| Compound | Space group | Case | Functional | Cell volume per atom [Å^3/atom] | experiment |
|---|---|---|---|---|---|
| Zn<sub>4</sub>ZrP<sub>2</sub>As<sub>2</sub> | P4/mmm, tetragonal | - | PBEsol | 19 | - |
| CsTe<sub>2</sub>O<sub>6</sub> | R-3m, rhombohedral | - | PBEsol | 16 | volume 15.51 Å³/atom (110 K, diffraction) |
| BePr<sub>3</sub>PTe<sub>4</sub> | P-43m, cubic | - | PBEsol | 32 | - |
| ZrTi3O8 | P2 | -1.6% uniaxial strain along [001] | r2SCAN | 11 | - |
| ordered Sn<sub>2.5</sub>Ge<sub>0.5</sub>C<sub>2</sub> | R3m, rhombohedral | 5 GPa | PBEsol | 17 | - |
| Hf<sub>2</sub>ZrTiN<sub>4</sub> | Cm, monoclinic | ε<sub>biax</sub> = +3% in the (001) plane | PET-MAD-S 1.6 (machine-learned potential) | 12 | - |
| TaNbN2 | Imm2 | - | PET-MAD-S 1.6+D3(BJ) (machine-learned potential) | 11 | - |
| Ti<sub>3</sub>Pt | Pm-3n, cubic | - | SevenNet-l3i5 (machine-learned potential) | 16 | volume 15.91 Å³/atom (diffraction) |
| ordered PbTe<sub>0.5</sub>S<sub>0.5</sub> | P4/mmm, tetragonal | - | MACE-MPA-0 (machine-learned potential) | 28 | - |
| ordered Ta<sub>0.25</sub>Nb<sub>0.75</sub>N | Pmm2, orthorhombic | ε<sub>biax</sub> = -0.5% in the (001) plane | PBEsol | 10 | - |
| ScNbC<sub>2</sub> | R-3m, rhombohedral | ε<sub>biax</sub> = +1% in the (0001) plane | SevenNet-0 (machine-learned potential) | 12 | - |
| Sr₂RuSnO₆ | C2/m | - | PBE | 13 | - |
| Nb<sub>4</sub>ZrCN<sub>4</sub> | R3m, rhombohedral | 7.5 GPa | SevenNet-l3i5 (machine-learned potential) | 11 | - |
| SiC<sub>7</sub> | P-43m, cubic | - | PBE | 7 | - |
| ordered Mo<sub>0.5</sub>W<sub>0.5</sub>O<sub>3</sub> | P4mm, tetragonal | - | PET-OMat-S (machine-learned potential) | 14 | - |
| RbCuTaN2 | P-4m2 | - | PBE | 19 | - |
| ScAlO3 | R3c | -1% uniaxial strain along [1-100] | rigid-ion Morse (force field) | 10 | unstrained ScAlO3 (Pnma): volume 9.30 Å³/atom (293 K, diffraction) |
| TiNbRu<sub>4</sub>Al<sub>2</sub> | P4/mmm, tetragonal | - | WC | 14 | - |
| BiPSeTe<sub>2</sub> | R3m, rhombohedral | - | LDA | 27 | - |
| Li<sub>2</sub>Au | I4/mcm, tetragonal | - | AM05 | 17 | - |
| MnFe3Ni3Co | Pmm2 | - | PBEsol | 11 | - |
| FePtSb | P-62m, hexagonal | 2 GPa | MACE-MPA-0 (machine-learned potential) | 17 | - |
| Sc3InN4 | C2/m | C2/m order with 42% unlike pairs | PBE | 12 | - |
| MgBiSbSe<sub>4</sub> | C2/m, monoclinic | ε_[100] = +1%, uniaxial | PBE | 28 | - |